| compound | space group | case | method | remark | result | measured |
|---|---|---|---|---|---|---|
| argutite (germanium dioxide) | - | Ag incorporated on the Ge sublattice, 1-in-8 replacement | PBEsol+D3 | doubtful | net μ_spin per cell 0.500 μB; largest atomic spin magnetic moment 0.184 μB | - |
| Li2TaSbO6 | R-3 | (11-20) surface, 10.4 Å film | r2SCAN | - | electron affinity (EA) 4.45 eV | - |
| magnesium oxide | - | - | PBE | - | Γ-point frequency of the computational cell's topmost phonon branch 524.7 cm-1 | - |
| ε-Ag3Sn | Pmmn | (100) surface, 4.9 Å film | PBE | - | surface energy σ 0.59 J/m2 | - |
| (100) InGaN2 surface | Pmn2_1 | 10.2 Å thin film | PBEsol | - | electron affinity (EA) 4.78 eV | - |
| CoPd | Pmmn | (100) surface, 7.9 Å film | optB88-vdW | - | density of states N(E) averaged over approximately E_F ± 0.2 eV 1.102 states/eV per atom; near-E_F spin polarization -74.96 %; largest atomic spin magnetic moment 2.033 μB | - |
| α-platinum dioxide | P-3m1 | - | PBE+D3(BJ) | - | calculated largest gap near E_F 1.326 eV; calculated gap between the highest occupied and lowest unoccupied levels 1.326 eV | PtO2 (P-3m1): band gap = 1.8 eV (nanostructure, quoted from Jin et al.) |
| K5AuSb2 | R-3m | - | PBE | - | V/N 37.4 A^3/atom | - |
| HfZrTi2Ge4Si4 | C2 | - | PET-OMAD-S (machine-learned potential) | - | Voigt–Reuss–Hill shear modulus 85.85 GPa; Young's modulus (Voigt–Reuss–Hill average) 208.9 GPa; Γ-point frequency of the computational cell's topmost phonon branch 365.2 cm-1; enthalpy of mixing ΔH_mix from the C2 end members HfTiGe2Si2 and ZrTiGe2Si2 -0.273 meV/atom | - |
| NaBi | P4/mmm | (110) surface, 7.2 Å film | PBE+D3 | - | density of states N(E) averaged over approximately E_F ± 0.2 eV 0.860 states/eV per atom | - |
| (10-10) molybdenum mononitride surface | P6_3/mmc | 7.4 Å thin film | PBE | - | density of states N(E) averaged over approximately E_F ± 0.2 eV 0.634 states/eV per atom | - |
| MgZnO2 | Pmc2_1 | - | r2SCAN+D3(BJ) | doubtful: it includes the strain energy of another functional's geometry | E_form -2.26 eV per atom | - |
| MgCdS2 | R-3m | neutral S vacancy, 28-atom cell, from the pure elements | r2SCAN | - | formation energy E_f 2.95 eV | - |
| (11-20) TaNbC2 surface | P-6m2 | 3.7 Å thin film | PBE | - | work function φ 3.93 eV | - |
| Sc3AlN4 | R-3m | - | r2SCAN+rVV10 | - | calculated largest gap near E_F 0.579 eV; calculated gap between the highest occupied and lowest unoccupied levels 0.579 eV | - |
| RhCo | - | slab model of the (100) surface, ~8 Å slab cut parallel to {0001} of the hexagonal parent structure, with Al occupying the outermost Co sites | AM05 | - | work function φ 4.71 eV | - |